Within PBEsol, C40 TaSi<sub>2</sub>(0001) surface (P6<sub>2</sub>22, No. 180) (8.8 Å film) is found to have a work function of 4.28 eV. When TaSi2 (P6222) is measured, the work function is 4.71 eV (298 K). ZrSi<sub>2</sub>(110) surface (Fddd, No. 70) (4.4 Å film) was studied in PBE, where its work function equals 3.56 eV. In experiments on ZrSi2 (Cmcm), the work function is 3.95 eV. Ti<sub>3</sub>MoSi<sub>2</sub>C<sub>6</sub>(100) surface (C2, No. 5) (9.7 Å film) was studied in r2SCAN+D3(BJ)-ATM, where its work function equals 3.90 eV. B2 YIr(110) surface (19.1 Å film) was studied in LDA, where its work function equals 3.51 eV. A sheet of Hf2ZrNb2S10 (Cm) (2 layers) was studied in r2SCAN+D3(BJ), where its work function equals 5.80 eV. Within PBEsol, HfZr<sub>2</sub>CN<sub>2</sub>(010) surface (Imm2, No. 44) (6.9 Å film) is found to have a work function of 2.65 eV. hR3-CaSi<sub>2</sub>(11-20) surface (7.6 Å film) was studied in PBEsol, where its work function equals 3.54 eV. The (110) surface of ScNbSi4 (F222) (4.2 Å film) was studied in PBE, where its work function equals 3.70 eV. A two-dimensional (2D) nanosheet of InAl<sub>2</sub>P<sub>3</sub> (P3m1, No. 156) (1 layer) was studied in LDA (remark: doubtful), where its work function equals 5.51 eV. The (100) surface of Ni3Sn (Pmmn) (4.3 Å film) was studied in PBE, where its work function equals 4.63 eV. Within PBE, Mn<sub>2</sub>SbBi(11-20) surface (P-6m2, No. 187) (6.3 Å film) is found to have a work function of 4.22 eV. Within rev-vdW-DF2, a two-dimensional (2D) nanosheet of C (R-3m, No. 166) (5 layers) is found to have a work function of 4.45 eV. In experiments on C (P63/mmc), the work function is 4.8 eV (film, 7 layers, Kelvin probe force microscopy in ultra-high vacuum).